Computed values

La4Pt2Cu5Ag (Fmm2)
functional: GGA-PBEsol
density of states within about 0.4 eV of the Fermi energy: 0.632 states/eV per atom
Hill shear modulus: 16.40 GPa
E_Hill: 46.16 GPa
max. Γ phonon freq. (computed cell): 205.5 cm^-1
ν_VRH: 0.407
polycrystalline P-wave velocity: 3.402 km/s

As4BePbSnZn (I-4, tetragonal)
functional: PET-OMat-S (machine-learned potential)
ΔEf: -0.1 eV per atom

C2CrN4Nb4V (Cm, monoclinic)
functional: HISS
density of states within about 0.4 eV of the Fermi energy: 0.243 states/eV per atom
energy relative to the composition-weighted average of Nb2VCN2 and Nb2CrCN2 in their Amm2 forms: -16.47 meV/atom

TeZn (P3m1, trigonal)
functional: Stillinger-Weber (force field)
remark: without LO-TO splitting
maximum zone-center phonon frequency (no LO-TO splitting): 280 cm^-1
experimental value: TeZn (F-43m): highest zone-centre phonon = 176.8 cm⁻¹ (inelastic neutron scattering at room temperature)

VMo3Cu4Al4 (I4mm)
functional: GGA-PBEsol
volume per atom: 14 Å³ per atom

defect chalcopyrite CdAl2Te4 (I-4)
functional: r²SCAN
volume per atom: 33 Å³ per atom

NaRhSe2 (R3m, rhombohedral)
functional: mBEEF
average electron effective mass: 0.31 m0

Bi3AsSe6 (R3m)
functional: r2SCAN-L
remark: doubtful: it includes the strain energy of another functional's geometry
ΔEf: -0.3 eV per atom

CoGaRe2 (F-43m, cubic)
functional: WC
calculated energy band gap: 0.0 eV

GaSSe2TeYZn (P1, triclinic)
functional: PBEsol+U
directional harmonic mean hole mass ⟨1/mh*⟩⁻¹: 0.420 m0

C15 Cr2Nb, +1.2% uniaxial strain along [110]
functional: PET-OMat-S (machine-learned potential)
softest optical mode frequency at q = 0 (negative if unstable): 184.9 cm^-1

AsBrCa3Cl2 (P4/mmm, tetragonal)
functional: r²SCAN
average electron effective mass: 0.42 m0

Au3Ag2 (C2/m), +2.4% biaxial strain in the (001) plane
functional: GGA-PBEsol
volume per atom: 17 Å³ per atom

GeNi2SiZr2 (P4mm, tetragonal), on the lattice of Nb2Ni2GeSi
functional: GGA-PBEsol
bulk resistivity at room temperature: 26 uOhm cm

In2S3Sb2Se3 (R3m, rhombohedral), -1% biaxial strain in the (0001) plane
functional: rVV10
volume per atom: 26 Å³ per atom

Cl2Cs2I2Mg (I4/mmm, tetragonal)
functional: HSE
ΔEf: -1.8 eV per atom

LaAgOSe (P4/nmm), +1% uniaxial strain along [001]
functional: r²SCAN
remark: without LO-TO splitting
maximum zone-center phonon frequency (no LO-TO splitting): 438 cm^-1

AuCdNi2 (P4/mmm, tetragonal)
functional: PBEsol+DMFT
max. long-lived d moment (PM state): 0.225 μ_B
maximum instantaneous local moment of a d shell: 0.961 μ_B
effective mass enhancement: 1.940

AlIn6Sb7 (I-4m2, tetragonal)
functional: revM11
remark: doubtful: the k-mesh, or the interpolation on it, may be too coarse
calculated energy band gap: 6.2 eV

CuInS2 (Pmn2_1, orthorhombic)
functional: r²SCAN
density: 4.718 g/cc
mean NN distance: 2.342 Å
cell parameter a: 3.949 Å
lattice parameter b: 7.855 Å
length of lattice vector c: 5.503 Å
mean bond length between the Cu site and its 4 nearest neighbours: 2.316 Å
experimental value: CuInS2 (roquesite, I-42d): density = 4.8 g/cm³ (given as specific gravity)

Cu3VO3Te (R3m)
functional: PET-OMAD-S (machine-learned potential)
compression modulus: 51 GPa

AgBr2Cl4Na2Tl (P1, triclinic)
functional: LDA
energy relative to the composition-weighted average of Na2AgTlCl6 and Na2AgTlBr6 in their R3 forms: 2.948 meV/atom

half-Heusler PdSnZr, +2% biaxial strain in the (111) plane, other dimensions held
functional: GGA-PBEsol
calculated energy band gap: 0.4 eV

AlCoHfRu (F-43m, cubic)
functional: HSE
remark: doubtful
calculated lowest direct bandgap: 0.598 eV

Pd3Y2Zn (R-3m, rhombohedral)
functional: rVV10
ΔEf: -0.8 eV per atom

15R-CSi, +1.6% biaxial strain in the (11-20) plane, other dimensions held
functional: DD-PBE0
calculated energy band gap: 2.8 eV
experimental value: unstrained CSi (15R, R3m): band gap = 2.9 eV (300 K)

Cs2SnTe4Zn2 (C2/m, monoclinic), on the lattice of Cs2Cd2SnTe4
functional: r²SCAN
remark: without LO-TO splitting
maximum zone-center phonon frequency (no LO-TO splitting): 187 cm^-1

AgIn2Zr (P4/mmm, tetragonal)
functional: GGA-PBEsol
bulk resistivity at room temperature: 15 uOhm cm

InGaBP3 (P63mc)
functional: GGA-PBEsol
softest optical mode frequency at q = 0 (negative if unstable): 39.29 cm^-1

BaPdTe (F-43m, cubic)
functional: MS2
calculated lowest direct bandgap: 0.729 eV

GaIn3P4 (Amm2, orthorhombic)
functional: r2SCANh
calculated energy band gap: 1.5 eV
experimental value: In0.75Ga0.25P (P63mc): band gap = 1.6 eV (nanostructure, 10 K, photoluminescence assigned to band-to-band emission)

La2Mn2O3Se2 (I4/mmm, tetragonal)
functional: TASK
calculated lowest direct bandgap: 2.676 eV